Computed values

crystal, space group, measured, theory, atomic volume [Å^3/atom]
monoclinic Ga₄Al₂SbAs₅, Cm, -, PET-OMAD-S (machine-learned potential), 23.7
GaInO3, R3c, GaInO3 (P63/mmc): volume 11.42 Å³/atom (diffraction), revPBE, 11.7